| compound | space group | system | experimental value | theory | remark | result |
|---|---|---|---|---|---|---|
| CsRbNaScF6 | F-43m | Ba substituting for Cs, 1 in 4 | - | PBEsol | - | calculated widest gap near the Fermi level 7.053 eV; calculated gap between filled and empty levels 0.000 eV |
| GaInO3 | Cm, #8 | neutral V(In) defect (4-fold site), supercell of 30 atoms | undoped GaInO3 (β-Ga2O3 type, C2/m): band gap = 3.3 eV (approximate) | PBE0@PBE | doubtful | calculated widest gap near the Fermi level 1.648 eV |
| ordered Sn0.25Ge0.5Si0.25O2 | C2, #5 | Bi(Ge) defect, sublattice concentration 1/4 | - | HSE06@PBE | - | calculated widest gap near the Fermi level 1.699 eV; calculated gap between filled and empty levels 1.306 eV; net spin moment of the cell 1 μB; largest spin moment on one atom 0.179 μB |
| Cd4SSe2Te | P3m1 | neutral Cd vacancy (next to 3 Se and 1 Te), 32-atom cell | - | PBE | - | calculated widest gap near the Fermi level 0.482 eV; calculated gap between filled and empty levels 0.000 eV |
| t-zirconia | - | neutral V(O) defect, supercell of 24 atoms | undoped ZrO2 (tetragonal, P42/nmc): band gap = 5.8 eV | HSE06@PBE | - | calculated widest gap near the Fermi level 3.698 eV; calculated gap between filled and empty levels 1.976 eV |
| willemite-II silicon nitride | - | neutral V(Si) defect, supercell of 28 atoms | undoped Si3N4 (amorphous): band gap = 5.0 eV (298 K) | HSE06+D3(BJ) | - | calculated widest gap near the Fermi level 3.104 eV; calculated gap between filled and empty levels 1.446 eV; net spin moment of the cell 4 μB; largest spin moment on one atom 0.524 μB |
| cesium oxide (Cs2O) | R-3m, #166 | neutral V(Cs) defect, supercell of 36 atoms | Cs2O (R-3m): band gap = 2.0 eV (n-type) | HSE06 | - | calculated widest gap near the Fermi level 0.969 eV; calculated gap between filled and empty levels 0.280 eV; net spin moment of the cell 1 μB; largest spin moment on one atom 0.453 μB |
| 2H beta-gallium selenide | - | Sb(Se) defect, sublattice concentration 1/16 | undoped GaSe (P63/mmc): band gap = 2.0 eV | HSE06 | - | calculated widest gap near the Fermi level 1.260 eV; calculated gap between filled and empty levels 0.000 eV |